DFT results

DFT-r2SCAN run on alpha-PbF2 (space group Pnma), (001) surface, 15.3 Å film finished: surface energy = 0.26 J/m²
rSCAN run on PbSnO2, sheet finished: ionization potential = 4.89 eV
DFT-r2SCAN run on rhombohedral PtCoFe6 (space group No. 166), neutral Fe vacancy (next to 3 Co, 10 Fe and 1 Pt), pure-element reservoirs, 32-atom supercell (remark: doubtful: it includes the strain energy of another functional's geometry) finished: defect formation energy = 2.41 eV
DFT-PBE run on rhombohedral GaAlSbBi (space group No. 160) finished: lowest optical phonon at the zone centre (negative if imaginary) = 36.36 cm⁻¹
optB86b-vdW run on trigonal GeSi4C (space group No. 156), neutral O interstitial, supercell size: 24 atoms finished: density of states within about 0.4 eV of the Fermi level = 0.090 states/eV per atom
LDA+U run on wurtzite zinc(II) oxide, (10-10) surface, 11.2 Å thick film finished: calculated smallest direct gap = 1.413 eV [experiment: bulk ZnO (wurtzite, P63mc): band gap 3.2 eV]
DFT (LDA) run on orthorhombic Zr2TiGeO8 (space group No. 47), substitutional N impurity at the O site (next to 2 Ge and 1 Zr), 1 out of 24 finished: net spin moment of the cell = 1 μB, largest spin moment on one atom = 0.945 μB
DFT-PBEsol run on orthorhombic RbO (space group No. 71), (100) surface, 10.4 Å thick film finished: calculated band gap = 1.00 eV
DFT-PBEsol run on cubic HfPdAl (space group No. 216), (110) surface, 10.9 Å thick film finished: work function = 4.08 eV
PET-OMat-S (machine-learned potential) run on Ga2Al3As4Sb (space group R3m) finished: elastic constant C44 = 32.93 GPa
rev-vdW-DF2 run on tetragonal FeTe (space group P4/nmm), sheet, 2 layers finished: mean distance to the nearest neighbour = 2.558 Å, height between the outermost atoms = 10.24 Å, mean spacing of the layers = 6.552 Å
DFT-PBEsol run on orthorhombic NbWMo (space group No. 42), (010) surface, 11.3 Å thick film finished: density of states within about 0.2 eV of the Fermi level = 0.751 states/eV per atom
PBE+D3 run on monoclinic Bi3SbSeS2Te3 (space group No. 8) finished: volume = 30.8 Å³ per atom
DFT-PBE run on cristobalite-type germanium oxide (space group No. 92), (100) surface, 9.9 Å thick film finished: electron affinity = 4.95 eV
PBE+D3(BJ) run on monoclinic ZrVAs2Cl2 (space group No. 6) finished: volume = 20.9 Å³ per atom
RPBE run on monoclinic Ag4AlIn3Te8 (space group No. 5) (remark: doubtful: it includes the strain energy of another functional's geometry) finished: energy of mixing from AgInTe2 and AgAlTe2 in the I-42d structure = 0.354 meV/atom
rev-vdW-DF2 run on α-germanium monoselenide (space group No. 62) finished: volume = 23.6 Å³ per atom [experiment: volume 22.91 Å³/atom (diffraction)]
DFT-PBE run on tetragonal Ga2AlAs3 (space group No. 119), (100) surface, 6.1 Å thick film finished: electron affinity = 4.78 eV
DFT-PBE run on orthorhombic CoNiB2 (space group No. 38), (010) surface, 4.4 Å thick film finished: surface energy = 2.83 J/m²
r²SCAN+D3(BJ) run on willemite-II silicon nitride, neutral Si vacancy, supercell size: 28 atoms finished: net spin moment of the cell = 4 μB, largest spin moment on one atom = 0.519 μB
DFT-r2SCAN run on orthorhombic osmium diboride (space group No. 59) finished: lattice constant a = 2.881 Å, lattice constant b = 4.693 Å, lattice constant c = 4.080 Å [experiment: a = 4.686, b = 2.873, c = 4.078 Å (orthorhombic OsB2 type, 300 K, Pmmn setting, powder XRD, on the paper's own axes)]
MEAM (force field) run on 4H-carbon finished: volume = 5.6 Å³ per atom [experiment: C (Fd-3m): volume 5.67 Å³/atom (diffraction)]
DFT-PBE run on CuPt-ordered In0.5Ga0.5P (space group No. 160), (11-20) surface, 8.1 Å thick film finished: surface energy = 0.58 J/m²
DFT-PBE run on α-tin finished: density of states within about 0.4 eV of the Fermi level = 0.100 states/eV per atom